Computed values

## zinc blende GaN with In on 16.7% of the cation sites, stress-free, one quasi-random Ga40In8N48 cell
r2SCAN meta-GGA results
remark: not checked against measurements
lattice parameter a: 4.580 Å

## cubic rocksalt (B1) Al0.67Sc0.33N with 12.5% indium substitution on the cation sublattice, stress-free, one quasi-random Al26Sc16In6N48 cell
r2SCAN meta-GGA results
remark: not checked against measurements
lattice parameter a: 4.305 Å

## IrLi (P-6m2)
r2SCAN meta-GGA results
lattice parameter a: 2.6487 Å
length of lattice vector c: 4.3648 Å
experiment: a = 2.65, c = 4.399 Å (hexagonal, isostructural to LiRh (P-6m2), powder XRD)

## zb-Ga0.75Sc0.25N:Gd with Gd on 12.5% of cation sites, stress-free, one quasi-random Ga30Sc12Gd6N48 cell
DFT-LDA results
remark: not checked against measurements
lattice parameter a: 4.638 Å

## zinc blende AlN with Be on 12.5% of the cation sites and compensating vacancies on 4.17% of the N sites, stress-free, one quasi-random Al42Be6N46 cell
r2SCAN+rVV10 results
remark: not checked against measurements
lattice parameter a: 4.341 Å

## B-doped polar orthorhombic Hf0.5Zr0.5O2 (Pca2₁) with B on 12.5% of cation sites and charge-compensating vacancies on 3.12% of O sites, stress-free, one quasi-random Hf14Zr14B4O62 cell
DFT (PBEsol) results
remark: not checked against measurements
lattice parameter a: 5.223 Å
b-axis lattice parameter: 5.098 Å
unit-cell dimension along the c axis: 5.007 Å

## cubic zinc-blende AlN with 12.5% of the cations substituted by B and 12.5% by Y, stress-free, one quasi-random Al36B6Y6N48 cell
DFT (PBEsol) results
remark: not checked against measurements
lattice parameter a: 4.412 Å

## Ru2NbAl (Fm-3m)
DFT (PBEsol) results
remark: it has a gap in HSE06, so may be no metal
lattice parameter a: 6.1248 Å
experiment: a = 6.15 Å (295 K, powder X-ray diffraction)

## perovskite cell of 4 SrTiO3 units with 1 of its titanium atoms replaced by hafnium, (001) film at +3% biaxial strain, space group P2, pseudocubic axes a ≤ b
r2SCAN+rVV10 results
remark: not checked against measurements; for one orientation of the dopants
lattice parameter a: 4.064 Å
unit cell parameter b: 4.064 Å
length of lattice vector c: 3.861 Å
formula unit volume Vfu: 63.77 Å³
average cation–anion–cation bond angle between linked octahedra: 165.4 °
maximum deviation of the cell angles from 90°: 0.1 °

## perovskite-phase SrTiO3 with 2 aluminum substituted for titanium and 1 oxygen vacancy for every 8 formula units, lowest arrangement found, stress-free, space group Amm2, pseudocubic axes a ≤ b ≤ c
DFT-LDA results
remark: not checked against measurements
lattice parameter a: 3.818 Å
unit cell parameter b: 3.818 Å
length of lattice vector c: 3.851 Å
formula unit volume Vfu: 56.14 Å³
average cation–anion–cation bond angle between linked octahedra: 170.4 °
maximum deviation of the cell angles from 90°: 0.1 °

## Er-doped polar orthorhombic ZrO2 (Pca2₁) with Er on 6.25% of cation sites and charge-compensating vacancies on 1.56% of O sites, (001) film at -2% biaxial strain, one quasi-random Zr30Er2O63 cell
DFT (PBEsol) results
remark: not checked against measurements
lattice parameter a: 5.159 Å
b-axis lattice parameter: 4.963 Å
unit-cell dimension along the c axis: 5.170 Å

## La-doped anatase TiO2 with 2 La on the Ti sublattice and 2 H at interstitial sites per 8 f.u., lowest arrangement found, stress-free, space group P-1, the ideal anatase cell's axes a ≤ b
DFT (PBEsol) results
remark: not checked against measurements; the anatase cell is partly reconstructed
lattice parameter a: 3.729 Å
unit cell parameter b: 3.976 Å
length of lattice vector c: 10.870 Å
formula unit volume Vfu: 39.49 Å³
maximum deviation of the cell angles from 90°: 10.6 °

## Al-doped polar orthorhombic HfO2 (Pca2₁) with Al on 18.8% of cation sites and charge-compensating vacancies on 4.69% of O sites, stress-free, one quasi-random Hf26Al6O61 cell
r2SCAN meta-GGA results
remark: not checked against measurements; the polar phase is strongly distorted
lattice parameter a: 5.239 Å
b-axis lattice parameter: 4.961 Å
unit-cell dimension along the c axis: 5.037 Å

## polar orthorhombic (Pca21) Hf0.5Zr0.5O2 with Al on 6.25% of the cation sites, compensating vacancies on 1.56% of the O sites and uncompensated vacancies on 3.12% of the O sites, stress-free, one quasi-random Hf15Zr15Al2O61 cell
DFT-LDA results
remark: not checked against measurements
lattice parameter a: 5.161 Å
b-axis lattice parameter: 4.968 Å
unit-cell dimension along the c axis: 4.984 Å

## zinc blende AlN with Sc on 50% of the cation sites, stress-free, one quasi-random Al24Sc24N48 cell
DFT-LDA results
lattice parameter a: 4.572 Å

## zinc blende Al0.67Sc0.33N with Ca on 4.17% of the cation sites and Si on 4.17% of the cation sites, stress-free, one quasi-random Al28Sc16Si2Ca2N48 cell
r2SCAN+rVV10 results
remark: not checked against measurements
lattice parameter a: 4.555 Å